Calculated properties

DFT (PBE) run on L12 PdAu3 (Pm-3m) finished: volume per atom = 17.3 Å^3/atom
GLLB-SC run on HfPtS4 (P2/m), (001)-plane biaxial strain: -0.8% (remark: doubtful: the k-points may have missed a band edge, or a crossing of bands) finished: me* = 0.41 m₀
GW (G0W0@PBE) run on HfSnS4 (Pc) finished: computed minimum direct energy gap = 0.839 eV
PBE+D4 run on ordered In0.5Ga0.5Se0.5Te0.5 (R3m), (0001)-plane biaxial strain: +1% finished: volume per atom = 29.8 Å^3/atom
DFT (PBEsol) run on antiperovskite Co3InN, spin polarization neglected finished: density of electronic states g(E) within roughly 0.4 eV on either side of the Fermi level = 1.180 states/eV per atom, energy relative to the ferromagnetically initialized state = 42.32 meV per Co atom
PBE+D3 run on AlBN2 (P-6m2), under 1.5 GPa finished: me* = 0.67 m₀
non-SCC DFTB (tight binding) run on α-quartz SiO2, (0001)-plane biaxial strain: -2.4% finished: volume per atom = 11.7 Å^3/atom; vs experimental value: unstrained SiO2 (P3221): volume = 12.57 Å³/atom (diffraction)
DFT (r2SCAN) run on VNb2TaO8 (P2/m) finished: density of electronic states g(E) within roughly 0.4 eV on either side of the Fermi level = 0.353 states/eV per atom, spin polarisation of the electronic states near the Fermi level = 34.66 %, largest on-site spin moment = 2.054 μ_B
PET-OMAD-S (machine-learned potential) run on γ-MgH2 (Pbcn), Pca2₁ before geometry optimization finished: energy relative to the Pbcn phase = -0.040 meV atom⁻¹
PBE+D3(BJ) run on ordered FeSe0.25Te0.75 (P4mm), -4.5% strain along the [100] axis, no transverse cell relaxation finished: mean nearest-neighbor separation = 2.468 Å, shortest bond length from Fe to its first coordination sphere = 2.370 Å, maximum distance from Fe to its first-shell neighbors = 2.572 Å
PET-OMat-S (machine-learned potential) run on Ru5Mo3 (R32) finished: volume per atom = 14.8 Å^3/atom
hybrid DFT (HSE06) run on marcasite-type FeP2 (Pnnm) finished: computed minimum direct energy gap = 1.813 eV
GLLB-SC run on CdCl2 (P4_2/mnm) finished: me* = 0.36 m₀
SevenNet-l3i5 (machine-learned potential) run on cubic CaTiO3 (Pm-3m), started as Pm-3m finished: volume per atom = 11.8 Å^3/atom; vs experimental value: CaTiO3 (Pnma): volume = 11.18 Å³/atom (diffraction)
DFT (PBE) run on AgCd2FeTe4 (Cm), (001)-plane biaxial strain: +2% finished: density of electronic states g(E) within roughly 0.2 eV on either side of the Fermi level = 0.567 states/eV per atom, spin polarisation of the electronic states near the Fermi level = -31.51 %, largest on-site spin moment = 3.256 μ_B, strain-induced change in total energy = 3.301 meV atom⁻¹, mean in-plane stress (negative in compression) = 0.855 GPa
PBE0@PBE run on ordered LiIn0.75Ga0.25Se2 (R3m) finished: computed band gap = 1.61 eV
revPBE run on Mn4FeNiB4 (C2/m) finished: total magnetic moment per atom = 1.03 μB per atom
r2SCAN+rVV10 run on SnReSeTe3 (P3m1) finished: density of electronic states g(E) within roughly 0.2 eV on either side of the Fermi level = 0.614 states/eV per atom
DFT (PBEsol) run on anatase HfO2, under 9 GPa (remark: doubtful) finished: harmonic mean of the directional hole effective masses = 0.978 m₀
HSE06@PBE run on InAl2P2As (Imm2) finished: computed minimum direct energy gap = 1.875 eV
SevenNet-l3i5 (machine-learned potential) run on La2TiBiO6 (P4/mmm) (remark: without LO-TO splitting) finished: highest Γ-point phonon frequency = 719 cm⁻¹
DFT (r2SCAN) run on HgB2CGe (Pmn2_1) finished: computed band gap = 0.00 eV
DFT (PBE) run on 4H-Ge (P6_3/mmc), (0001)-plane biaxial strain: -4.5% finished: lattice constant a = 3.890 Å, cell parameter along the c axis = 13.58 Å, theoretical density = 5.422 g/cm3, mean nearest-neighbor separation = 2.423 Å, shortest bond length from Ge to its first coordination sphere = 2.423 Å, maximum distance from Ge to its first-shell neighbors = 2.497 Å; vs experimental value: unstrained Ge (4-layer polytype, P63/mmc): a = 3.99, c = 13.107 Å (powder X-ray diffraction refinement); unstrained Ge (Fd-3m): density = 5.36 g/cm³ (298 K)
DFT (PBE) run on NaEuZn2 (P4/mmm) (remark: not the ground state) finished: theoretical density = 5.051 g/cm3, mean nearest-neighbor separation = 3.192 Å, lattice constant a = 3.660 Å, cell parameter along the c axis = 7.504 Å, mean distance between the zinc site and the 14 closest atoms = 3.408 Å